Computed values

## SrPt3B (P4mm)
PET-OMat-S (machine-learned potential) results
V/N: 16.9 Å³ per atom

## S (C2/c), shear strain of +1.5% between the [010] and [001] directions
TM results
average electron effective mass: 0.54 m_e

## ScHfZr6 (P-6m2)
GGA-PBEsol results
formation enthalpy: -0.02 eV atom⁻¹

## C11H12FIN4O3 (P1)
r2SCAN+D3(BJ) results
V/N: 9.9 Å³ per atom
experimental value: volume = 10.30 Å³/atom (293 K, diffraction)

## Ti3WC2N2 (R-3m)
GFN1-xTB (tight binding) results
V/N: 9.3 Å³ per atom

## Co2AgSi4 (R-3m)
r2SCAN meta-GGA results
C33: 293.1 GPa
C44: 18.55 GPa
polycrystalline Poisson's ratio ν (Hill average): 0.341
longitudinal sound speed in the polycrystalline material: 5.793 km/s
transverse elastic wave velocity in the polycrystal: 2.843 km/s
Debye temperature ΘD from the average sound velocity: 393.2 K

## Sc2Pt8Bi (P4/mmm)
OFR2 results
V/N: 17.0 Å³ per atom

## PbWO3 (Cmmm)
SevenNet-0 (machine-learned potential) results
VRH shear modulus G: 22.62 GPa
polycrystalline Young's modulus (Hill): 64.70 GPa
maximum zone-centre phonon frequency ω_max of the modelled cell: 513.1 cm^-1
polycrystalline Poisson's ratio ν (Hill average): 0.430
longitudinal sound speed in the polycrystalline material: 4.218 km/s
transverse elastic wave velocity in the polycrystal: 1.478 km/s